Formula & Symmetry & Case & Functional & Remark & Result & expt. \\
\hline
Ga3Te2Se & - & sheet & r2SCAN & doubtful & ionization potential 5.43 eV & - \\
In3GaP4 & P-43m & - & HSE06@PBE & - & theoretical band gap 1.55 eV & In0.75Ga0.25P (P63mc): band gap = 1.6 eV (nanostructure, 10 K, photoluminescence assigned to band-to-band emission) \\